Computed values

Within GGA-PBE, YScO3 in P63/mmc (+3% biaxial strain in the (0001) plane) is found to have a volume of 14.2 Å³/atom.

P3Sb in No. 6 was studied in LDA, where its volume equals 19.8 Å³/atom.

V2OsP2 in No. 58 was studied in GGA-PBE, where its volume equals 13.1 Å³/atom.

tantalum arsenide in No. 225 was studied in r²SCAN, where its volume equals 18.0 Å³/atom.

Ge3Si3N8 in No. 174 (uniaxial [0001] strain of +1%) was studied in PET-OMat-S (machine-learned potential), where its volume equals 11.7 Å³/atom.

Within SevenNet-0 (machine-learned potential), Pb2TiHfO6 in No. 25 is found to have a volume of 14.0 Å³/atom.

Within GGA-PBE, TiNbSi4 in No. 22 is found to have a volume of 14.5 Å³/atom.

Experimentally, Sr2ZnWO6 (Fm-3m) at ambient pressure has a volume of 12.59 Å³/atom (diffraction). cubic double perovskite strontium zinc tungstate (at 8 GPa) was studied in rev-vdW-DF2, where its volume equals 12.1 Å³/atom.

Within MACE-MPA-0 (machine-learned potential), Ba2YCu5S6 in No. 12 (-0.75% (100) biaxial strain) is found to have a volume of 20.5 Å³/atom.

As measured, MnGeO3 (Pbca) has a volume of 12.20 Å³/atom (diffraction). ilmenite-type manganese metagermanate was studied in r²SCAN, where its volume equals 10.4 Å³/atom.

Within MACE-MPA-0 (machine-learned potential), In3GaAl2N6 in No. 8 is found to have a volume of 13.3 Å³/atom.

Experimentally, unstrained InGaO3 (P63/mmc) has a volume of 11.42 Å³/atom (diffraction). InGaO3 in No. 8 (uniaxial [010] strain of -3%) was studied in GGA-PBEsol, where its volume equals 11.8 Å³/atom.

InGaSb2 in No. 156 (uniaxial [1-100] strain of -3%) was studied in PET-OMAD-S (machine-learned potential), where its volume equals 31.1 Å³/atom.

CoPtAgAl in No. 99 was studied in SevenNet-l3i5 (machine-learned potential), where its volume equals 14.2 Å³/atom.

SnTa4C3Ge2 in P3m1 was studied in PET-MAD-S 1.6 (machine-learned potential) (remark: doubtful: it relaxed to a cell whose proportions differ from the given one's by over 8%), where its volume equals 17.3 Å³/atom.

Measurements on unstrained CsO2 (I4/mmm) find a volume of 24.55 Å³/atom (diffraction). Within GGA-PBEsol, tetragonal cesium superoxide in No. 139 (-2% (001) biaxial strain) is found to have a volume of 21.4 Å³/atom.

CsRbPb2I6 in No. 123 (at 4.5 GPa) was studied in PET-MAD-S 1.6 (machine-learned potential), where its volume equals 42.3 Å³/atom.

Within r²SCAN, VTa2NbN4 in No. 156 (at 3 GPa) is found to have a volume of 12.2 Å³/atom.

LaScInBiO6 in No. 6 was studied in MACE-MPA-0 (machine-learned potential), where its volume equals 15.2 Å³/atom.

When Pb (P63/mmc) is measured, the volume is 29.31 Å³/atom (diffraction). Within PBE+rVV10L, hcp metallic lead is found to have a volume of 30.8 Å³/atom.

Experiment gives unstrained Se (P3121) a volume of 26.10 Å³/atom (diffraction). trigonal selenium (+2% (0001) biaxial strain) was studied in PBE+D3(BJ), where its volume equals 25.2 Å³/atom.

Within GGA-PBEsol, CdSnHg2S4 in No. 47 is found to have a volume of 20.9 Å³/atom.

LaPb2NbO6 in Pmm2 was studied in SevenNet-l3i5 (machine-learned potential), where its volume equals 18.3 Å³/atom.

Within GGA-PBE, MnCoB2 in No. 31 is found to have a volume of 8.0 Å³/atom.

Y3Fe4Al7 in No. 71 was studied in GGA-PBE, where its volume equals 17.1 Å³/atom.

Hf4Al2CN in No. 164 was studied in GGA-PBEsol, where its volume equals 15.8 Å³/atom.

Within GGA-PBEsol, ScTiGa2O6 in No. 146 is found to have a volume of 10.4 Å³/atom.

Within PBE+D3(BJ), Pt2SSe3 in No. 10 (uniaxial [010] strain of -1.5%) is found to have a volume of 19.1 Å³/atom.

Measurements on TaC (Fm-3m) find a volume of 11.04 Å³/atom (diffraction). Within AM05, rock-salt TaC in Fm-3m is found to have a volume of 10.9 Å³/atom.

In2AlGaO6 in No. 8 (+3% (100) biaxial strain) was studied in GGA-PBEsol, where its volume equals 11.7 Å³/atom.

Within PET-MAD-S 1.6 (machine-learned potential), ZrTiSiGe in Pmm2 is found to have a volume of 17.1 Å³/atom.

Measurements on NbN (Fm-3m) at ambient pressure find a volume of 10.52 Å³/atom (diffraction). Within GGA-PBE, δ-niobium mononitride (at 4 GPa) is found to have a volume of 10.6 Å³/atom.